With PBEsol, we obtain for Al6PAs2Sb3 in P3m1 (remark: without LO-TO splitting) a highest zone-center phonon of 416 cm⁻¹.
With HSE06, we obtain for Al5As3O3 in Pmm2 a transverse speed of sound in a polycrystal of 3.353 km/s and an elastic Debye temperature of 416.9 K.
With r2SCAN+D3(BJ), we obtain for NaAgAl2S4 in I-4 (+1% biaxial strain in the (001) plane) a calculated band gap of 2.9 eV.
With PBEsol, we obtain for ordered Rb0.5Na0.5MgP in P4mm an electron effective mass of 0.19 electron masses.
Calculations on FePbF6 in Fm-3m with r²SCAN (remark: without LO-TO splitting) yield a highest zone-center phonon of 443 cm⁻¹.
Calculations on Fr2AsIBr4 in I4mm with HSE06 yield a formation energy of -1.2 eV per atom.
Calculations on SnGe2Br6 in C2/m with r2SCAN+rVV10 yield a density of 4.447 g/cm³, a mean distance to the nearest neighbour of 2.818 Å, a lattice constant a of 17.27 Å, a lattice constant b of 4.078 Å, a lattice constant c of 8.013 Å and a β of the conventional cell of 100.3 °.
With HSEsol+SOC, we obtain for Ge5SSe3Te in R3m a volume of 22 Å³ per atom.
Calculations on KScS2 in P-3m1 with LDA yield a volume of 22 Å³ per atom. In experiments on KScS2 (R-3m), the volume is 22.76 Å³/atom (292 K, diffraction).
Calculations on WTa3 in Cmmm with EAM (force field) yield a lowest optical phonon at the zone centre (negative if imaginary) of 61.32 cm⁻¹.
With PET-OMat-S (machine-learned potential), we obtain for Mg5PdSn in P4/mmm a bulk modulus of 52 GPa.
With PET-OMat-S (machine-learned potential), we obtain for alpha-Sn (+0.8% uniaxial strain along [001]) an energy relative to the unstrained cell of 0.237 meV/atom and a uniaxial stress, positive in tension of 0.240 GPa.
With DD-PBE0, we obtain for HgI2 in Cmc2_1 (at 2 GPa) a calculated band gap of 2.6 eV. In the lab, HgI2 (β, Cmc21) at ambient pressure shows a band gap of 2.39 eV.
Calculations on HfIrCu in Cmcm (+1.6% biaxial strain in the (010) plane, other dimensions held) with AM05 yield a density of states within about 0.2 eV of the Fermi level of 0.588 states/eV per atom, an energy relative to the unstrained cell of 10.65 meV/atom and a mean in-plane stress, positive in tension of 6.804 GPa.
Calculations on Pd3In in Pm-3m with vdW-DF2 yield a volume of 18 Å³ per atom.
With optB86b-vdW, we obtain for ordered In0.375Ga0.625P0.25As0.75 in R3m a calculated band gap of 0.0 eV.
Calculations on MgCN2 in R-3m with PET-MAD-S 1.6 (machine-learned potential) yield a volume of 11 Å³ per atom.
Calculations on BeZnI3Br in P1 with SCAN0 yield a calculated smallest direct gap of 5.275 eV.
Calculations on Mg2HgI4 in R-3m with LDA yield a hole mass (harmonic mean over directions) of 1.585 m_e.
With PBEsol, we obtain for Ag2AuIn in R3m (on the lattice of Ag2ZnIn) a calculated band gap of 0.0 eV.
With GW (G0W0@r2SCAN), we obtain for PtS in P42/mmc (+2% uniaxial strain along [100], other dimensions held) a calculated smallest direct gap of 1.403 eV. As measured, unstrained PtS (P42/mmc) has an optical gap of 0.8 eV (300 K, direct).
Calculations on ordered Hf0.75Ti0.25O2 in C2/m (-2.4% biaxial strain in the (001) plane, other dimensions held) with PBEsol yield a static dielectric constant of 44.
Calculations on ordered Mg0.4Cd0.4Hg0.2Te in R3m with PBEsol yield an electron effective mass of 0.06 electron masses.
With PBEsol0, we obtain for ordered AlP0.375As0.5Sb0.125 in Pm a volume of 22 Å³ per atom.
Calculations on CuAl2-type Ta2Ni in I4/mcm (-2% biaxial strain in the (100) plane) with SevenNet-l3i5 (machine-learned potential) (remark: without LO-TO splitting) yield a highest zone-center phonon of 336 cm⁻¹.
With PET-OMat-S (machine-learned potential), we obtain for Cd2LaZn3 in P6/mmm a volume of 21 Å³ per atom.
With PET-MAD-S 1.6 (machine-learned potential), we obtain for SrCu2 in Fd-3m a volume of 19 Å³ per atom.
Calculations on MgAg2SiS4 in I-42m with PET-OMat-S+D3(BJ) (machine-learned potential) yield a volume of 21 Å³ per atom.
Calculations on ordered BaGa1.5Al0.5 in Cm with PET-MAD-S 1.6 (machine-learned potential) yield a volume of 27 Å³ per atom.
With PBEsol, we obtain for MgAg2Cu in I4/mmm (-2.4% biaxial strain in the (110) plane) (remark: without LO-TO splitting) a highest zone-center phonon of 282 cm⁻¹.
Calculations on Sr2LaNbO6 in R-3 (on the lattice of Ba2LaNbO6) with r²SCAN yield a mean distance to the nearest neighbour of 2.176 Å and a mean distance from the Sr site to its 9 nearest neighbours of 2.914 Å.
With LDA, we obtain for Ra2YPO6 in Fm-3m (remark: doubtful) an electron effective mass of 1.23 electron masses.